Calculated properties

[DFT-r2SCAN] Zn3Al [C2/m, No. 12], -2% equibiaxial strain in (010) (remark: without LO-TO splitting): highest Γ-point phonon frequency = 312 cm⁻¹
[DFT-r2SCAN] Na2CaCl4 [C2/m, No. 12] (remark: doubtful): orientationally averaged effective hole mass (harmonic average) = 3.461 mₑ
[EAM (force field)] W2Al [P-3m1, No. 164]: G_Hill = 73.44 GPa, aggregate Young's modulus Y (VRH) = 197.0 GPa, elastic stiffness constant C11 = 317.0 GPa, elastic stiffness constant C12 = 155.8 GPa, elastic stiffness constant C13 = 141.7 GPa, elastic stiffness constant C33 = 349.8 GPa
[DFT-PBEsol] Ta3CN2 [Amm2, No. 38]: volume per atom = 11.5 A^3/atom
[DFT-PBEsol] MgV2S2O4 [C2/m, No. 12]: E_form = -1.88 eV atom⁻¹
[rSCAN] Ag3Al [P-6m2, No. 187]: DOS near EF (about ±0.2 eV) = 0.207 states/eV per atom, Fermi-surface average of vF = 10.91 10⁵ m/s
[DFT (LDA)] Ag5Li [Pmmm, No. 47]: lowest optical-branch frequency at the BZ center (negative for an imaginary mode) = 39.26 cm⁻¹
[DFT-PBEsol] V2MnRu3 [P4/mmm, No. 123] (remark: not the ground state): net magnetization = 0.71 μB/atom
[PBEsol+DMFT] HgMnSSe [Cm, No. 8] (remark: not the ground state): largest screened d-shell local moment in the paramagnetic phase = 4.816 μB, max. instantaneous d moment = 4.835 μB
[DFT-HSE06] LiMgPtBi [F-43m, No. 216]: lowest optical-branch frequency at the BZ center (negative for an imaginary mode) = 75.14 cm⁻¹
[r2SCAN+rVV10] SrCaAuSb [F-43m, No. 216]: E_form = -1.03 eV atom⁻¹
[rMS-RPBEl] palladium, +1.5% equibiaxial strain in (111): volume per atom = 15.0 A^3/atom [experimental value: unstrained Pd (Fm-3m): volume = 14.75 Å³/atom (diffraction)]
[r2SCAN+rVV10] Sc5Co4Fe [P4/mmm, No. 123]: net magnetization = 0.30 μB/atom
[DFT-HSE06] YIn4As5 [I-4m2, No. 119]: calculated minimum direct band gap = 0.819 eV
[r2SCAN+rVV10] Au2CrO2 [P-3m1, No. 164], in the Ag2CrO2 lattice: net magnetization = 0.54 μB/atom
[PBEsol+D4+SOC] FrCs3Br4 [Cmmm, No. 65]: volume per atom = 45.9 A^3/atom
[DFT-r2SCAN] ordered NaSe0.25S0.75 [P3m1, No. 156]: E_form = -1.01 eV atom⁻¹
[DFT-PBEsol] LiCd2InSe2S2 [Fmm2, No. 42]: E_form = -0.75 eV atom⁻¹
[MACE-MPA-0 (machine-learned potential)] KGaGeS4 [I-4, No. 82]: lowest optical-branch frequency at the BZ center (negative for an imaginary mode) = 70.98 cm⁻¹
[MACE-MPA-0 (machine-learned potential)] ZnVF6 [P312, No. 149], in the ZnNbF6 lattice: lowest optical-branch frequency at the BZ center (negative for an imaginary mode) = 73.16 cm⁻¹
[DFT-r2SCAN] Li2BrClF8 [P-4, No. 81]: volume per atom = 14.7 A^3/atom
[DFT-PBEsol] ordered SrScIn0.75Ga0.25 [I4mm, No. 107], ε_[110] = +2%, uniaxial (remark: without LO-TO splitting): highest Γ-point phonon frequency = 223 cm⁻¹
[DFT-r2SCAN] HfCuSi2 [P4/nmm, No. 129]: lowest optical-branch frequency at the BZ center (negative for an imaginary mode) = 108.2 cm⁻¹
[non-SCC DFTB (tight binding)] cubic boron nitride, ε_[001] = +2%, uniaxial: calculated Eg = 8.65 eV [experimental value: unstrained BN (zincblende, F-43m): band gap = 6.4 eV (300 K)]
[PET-OMAD-S (machine-learned potential)] cadmium cyanamide [R-3m, No. 166], +1.2% [11-20]/[1-100] shear strain: strain energy = 0.171 meV atom⁻¹, shearing stress (τ) = 0.337 GPa
[DFT-PBEsol] K5NaO2Po [P4/mmm, No. 123] (remark: without LO-TO splitting): highest Γ-point phonon frequency = 410 cm⁻¹
[DFT-r2SCAN] ordered Mg0.5Cd0.5Al2O4 [F-43m, No. 216]: calculated Eg = 4.33 eV
[SCAN+rVV10] WVS3Te [P3m1, No. 156]: E_form = -0.78 eV atom⁻¹
[DFT-PBEsol] ordered Zn1.5Cd0.5InPN4 [P1, No. 1]: calculated Eg = 1.09 eV
[SOGGA] Sb3AlNAs3 [Cm, No. 8]: lowest optical-branch frequency at the BZ center (negative for an imaginary mode) = 23.18 cm⁻¹
[WC] BeCd2STe2 [P63mc, No. 186] (remark: doubtful: it includes the strain energy of another functional's geometry): E_form = -0.43 eV atom⁻¹
[DFT-r2SCAN] B2PAs [I-42d, No. 122], ε_[110] = -3%, uniaxial (remark: doubtful): total (electronic + ionic) dielectric constant = 9.2